Computed values

## 10^17.68 cm⁻³ Cd-doped GaSe from growth at 900 °C and anion share 0.77
VASP (PBEsol with hybrid band edges) results
remark: in holes, at the solubility limit
log₁₀(doping limit/cm⁻³): 16.30

## CaMgBe4As4 (P-3m1)
the study of doping limits (r2SCAN+rVV10, against HSE06's band edges) results
p-type pinning energy relative to the VBM: -0.72 eV
CBM energy minus n-type Fermi-level pinning energy: 0.46 eV

## AcInSi(110) surface (I41md)
r²SCAN results
surface formation energy: 0.74 J m-2

## pyrochlore lanthanum zirconate
PBEsol, at 300 K with vibrations results
mean atomic volume at T = 300 K from the PBEsol functional with lattice vibrations: 14.24 Å3/atom
observed: volume 14.35 Å³/atom (diffraction)